Simulation summary

compound	symmetry	observed	theory	enthalpy of formation [eV per atom]
CdGeAsP	I2₁2₁2₁, No. 24	-	r2SCAN+rVV10	-0.14
Ga₂Th	I4₁/amd, No. 141	formation enthalpy = -165.3 kJ/mol (298.15 K, high-temperature gallium solution calorimetry)	PBEsol	-0.67